Computed values

## GeSb2Se2Te2 [R3m]
rev-vdW-DF2 results
lattice constant a: 4.163 Å
lattice constant c: 39.85 Å

## Cs2PtI6 [Fm-3m], neutral Pt interstitial, 36-atom cell, from the pure elements
AM05 results
remark: doubtful: it includes the strain energy of another functional's geometry
defect formation energy: 0.59 eV

## ZnSnPAs [P3m1], neutral Sn vacancy, 36-atom cell
DFT-PBEsol results
remark: doubtful: the moment doesn't fit the electron count, so bands are partly filled on this k-mesh
net spin moment of the cell: 0.976 μB
largest spin moment on one atom: 0.228 μB

## NiS [P4_2/mmc, No. 131], (101) face, 14.2 Å slab
SCAN results
calculated band gap: 0.00 eV
experiment: bulk NiS (hexagonal NiAs-type, low-temperature phase, P63/mmc): band gap = 0.15 eV (single crystal, optical reflectivity)

## In3PSb2 [Imm2, No. 44], (010) face, 13.4 Å slab
HSE03 results
electron affinity: 3.93 eV

## HfZrO4 [P-4m2, No. 115], neutral vacant Hf site, cell size N_atoms = 24
DFT-PBEsol results
net spin moment of the cell: 4 μB
largest spin moment on one atom: 0.554 μB

## B6PN5, sheet
r²SCANh results
electron affinity: 1.38 eV

## In3P2Sb [Imm2]
DFT-PBEsol results
calculated band gap: 0.00 eV

## SnSi2 [I-4m2], (100) surface, 8.2 Å film, hydrogen-capped
DFT (LDA) results
electron affinity: 3.85 eV

## Pb3S2Se [P-3m1, No. 164], (11-20) face, 4.2 Å slab
DFT-PBEsol results
ionization energy: 4.82 eV

## Janus PtSSe, sheet, 3-layer stack
PBE+D3(BJ) results
remark: doubtful
density of states within about 0.2 eV of the Fermi level: 0.148 states/eV per atom

## gamma-MoC [P-6m2], (11-20) surface, 7.3 Å film
DFT-PBEsol results
remark: doubtful: it includes the strain energy of another functional's geometry
surface energy: 3.68 J/m2

## WMoS2Se2 [Cm, No. 8], sheet, 2-layer stack
PBE+D3(BJ) results
remark: doubtful
electron affinity: 4.06 eV

## hcp Rh [P63/mmc], (0001) surface, 8.7 Å film
WC results
remark: doubtful: it includes the strain energy of another functional's geometry
surface energy: 2.34 J/m2

## Mg6O4SeS [P-3m1, No. 164], Br atom occupying a S lattice site, 1 in every 4 substituted
DFT-PBEsol results
density of states within about 0.4 eV of the Fermi level: 0.050 states/eV per atom

## CoNiSnSi [P4mm, No. 99], (110) face, 4.5 Å slab
DFT-PBEsol results
density of states within about 0.2 eV of the Fermi level: 0.861 states/eV per atom

## delafossite LaCuO2 [R-3m], Zn substituting for Cu, 25% Zn
PBEsol0 results
remark: doubtful: the run may have ended in a false, metastable or unconverged electronic or spin state
calculated widest gap near the Fermi level: 2.730 eV
calculated gap between filled and empty levels: 0.000 eV

## MgH2MoO5 [P-1, No. 2], neutral vacant Mg site, pure-element reservoirs, 36-atom supercell
PET-MAD-S 1.6+D3(BJ) (machine-learned potential) results
defect formation energy: 9.11 eV

## BiSbSe2Te [R-3m, No. 166], sheet, 1L
hybrid DFT (HSE06) results
remark: doubtful
ionization energy: 5.98 eV

## CdBe4S3Se2 [R3m, No. 160]
DFT-PBEsol results
lattice constant a: 3.618 Å
lattice constant c: 45.31 Å

## Y3As2P [Immm, No. 71]
DFT-PBEsol results
density of states within about 0.4 eV of the Fermi level: 0.134 states/eV per atom
Drude plasma energy (mean over directions): 2.553 eV
resistivity times mean free path, ρλ (mean over directions): 54.17 10⁻¹⁶ Ω m²
energy of mixing from YAs and YP in the Fm-3m structure: 4.311 meV/atom

## tetragonal PbTiO3 [P4mm, No. 99], neutral interstitial H, pure-element reservoirs, 30-atom supercell
DFT (LDA) results
remark: doubtful: it includes the strain energy of another functional's geometry
defect formation energy: 0.88 eV

## AuAgSn2, (10-10) film, ~7 Å thick
PBE+D3 results
work function: 4.17 eV

## In2AlAsSb2 [Imm2, No. 44], (010) face, 6.6 Å slab
HSE06@PBE results
ionization energy: 5.06 eV